Computed values

Compound	Symmetry	Case	Method	Result	lab value
Mg3ZnSi2O8	R-3m	-	AM05	calculated smallest direct gap 3.606 eV	-
lead tin titanium oxide Pb2SnTiO6	R3m	+1.6% uniaxial strain along [0001]	GLLB-SC	mean electron effective mass 0.50 electron masses	-
ScSi2TaO8	I-4m2	-	MACE-MPA-0+D3(BJ) (machine-learned potential)	volume 11 Å³ per atom	-
molybdenum phosphide MoP2	C2/m	-2% uniaxial strain along [010]	LDA	volume 14 Å³ per atom	-
bismuth vanadium oxide Bi2V4O11	C2/m	-	PBE+U	formation energy -2.2 eV per atom	-
hafnium vanadium silicide HfVSi4	Amm2	-	SCAN	calculated band gap 0.0 eV	-
α-Ti	-	-	MACE-MPA-0 (machine-learned potential)	volume 17 Å³ per atom	volume 17.66 Å³/atom (diffraction)
scandium yttrium aluminum nitride Sc2Y2AlN5	R3m	on the lattice of Sc2In2AlN5	GGA-PBEsol	density of states within about 0.2 eV of the Fermi level 0.018 states/eV per atom	-